PBE run on alpha-Zr (P63/mmc) finished: DOS within ~0.2 eV of EF = 1.056 states/eV per atom
PBE run on tetragonal Ta₃Nb₄N₇ (I4/mmm), I4/mmm order with 19% unlike pairs finished: DOS within ~0.4 eV of EF = 0.459 states/eV per atom, total energy minus that of the I4/mmm configuration in which 57% of pairs are unlike = 14.03 meV per atom
optB88-vdW run on hexagonal CsLiO (P6₃/mmc) finished: Debye temperature derived from elastic moduli = 280.1 K
PET-OMat-S (machine-learned potential) run on orthorhombic ordered W₀.₅Mo₀.₅ (Cmmm), +2% biaxial strain in the (010) plane (remark: without LO-TO splitting) finished: highest phonon wavenumber at q = 0 (without LO–TO splitting) = 228 1/cm
SevenNet-l3i5 (machine-learned potential) run on tetragonal La₂CoO₄ (I4/mmm) finished: lowest Γ-point phonon frequency excluding acoustic modes (imaginary reported as negative) = 39.53 1/cm
GFN1-xTB (tight binding) run on ZrS₂, nanosheet, +1.5% biaxial strain in its plane finished: calculated bandgap = 1.03 eV
PBEsol run on tetragonal Ti₂TaMoAl₁₂ (P4/mmm), +3% shear strain between [110] and [001] finished: calculated bandgap = 0.00 eV
r2SCAN run on TiSiO4 (Pmn21) finished: hole conductivity effective mass (directional harmonic mean) = 1.680 m0
PBEsol run on antifluorite Be₂C, +2.4% biaxial strain in the (110) plane, other dimensions held finished: energy relative to the unstrained structure = 12.70 meV per atom, mean in-plane stress (negative in compression) = 12.05 GPa
PET-OMat-S+D3(BJ) (machine-learned potential) run on rhombohedral Bi₂S₃ (R3̄m), on the lattice of Bi2Se3 finished: elastic stiffness constant C44 = 5.61 GPa, Poisson's ratio from the Hill-averaged bulk and shear moduli = 0.163
PBEsol run on rhombohedral ordered GaP₀.₄As₀.₆ (R3m) finished: average volume per atom = 21.6 Å³/atom
SevenNet-0 (machine-learned potential) run on orthorhombic ordered CsInBr₁.₅Cl₁.₅ (Fmm2) finished: enthalpy of formation = -1.45 eV per atom
PBEsol run on orthorhombic ordered Ta₀.₅Nb₀.₅As (Pmm2) finished: average volume per atom = 17.1 Å³/atom
PET-OMat-S (machine-learned potential) run on orthorhombic Hf₃N₂O₃ (Cmcm), at 8 GPa finished: average volume per atom = 13.5 Å³/atom
HSEsol run on monoclinic ordered CsCuCl₁.₅I₁.₅ (Cm) finished: largest local magnetic moment (spin contribution) = 0.561 μB
r2SCAN run on Zn4Hg2SeSTe4 (C2) finished: electron effective mass = 0.07 m0
PBEsol run on tetragonal Sr₂ScAsO₆ (P4/mmm) finished: enthalpy of formation = -2.60 eV per atom
PBEsol run on cubic diamond (C), at 4 GPa finished: mean high-frequency relative permittivity = 5.783, mean long-wavelength refractive index = 2.405, birefringence Δn (ne − no) = 0.000 [measured: C (diamond, Fd-3m) at ambient pressure: electronic permittivity = 5.7, refractive index = 2.4173 (298 K, type I); C (graphite, P63/mmc) at ambient pressure: size of the birefringence = 0.5 (single crystal)]
PET-OMat-S (machine-learned potential) run on trigonal SnSi₅C₆ (P3m1), -0.8% biaxial strain in the (0001) plane finished: average volume per atom = 11.2 Å³/atom
PBE run on rhombohedral ZnMnSe₂ (R3m), on the lattice of CdMnSe2 finished: largest local magnetic moment (spin contribution) = 4.272 μB
B3LYP run on trigonal La₂YLuO₆ (P3m1), -2.25% biaxial strain in the (0001) plane finished: calculated bandgap = 6.08 eV
PET-OMat-S (machine-learned potential) run on trigonal AgTlSe₂ (P3m1) finished: enthalpy of formation = -0.16 eV per atom
PBE0@PBE run on chalcopyrite AgGaSe₂, +1.6% uniaxial strain along [100], other dimensions held finished: calculated minimum vertical band gap = 1.854 eV [measured: unstrained AgGaSe2 (I-42d): band gap = 1.83 eV]
PBE+D3(BJ) run on hexagonal SnMoSe₂S₂ (P6̄m2) finished: density = 5.863 g/cc, average nearest-neighbor distance ⟨dNN⟩ = 2.605 Å, unit cell dimension a = 3.311 Å, unit cell dimension c = 13.02 Å, ⟨dNN⟩ (Sn site, 6-fold coordination) = 2.771 Å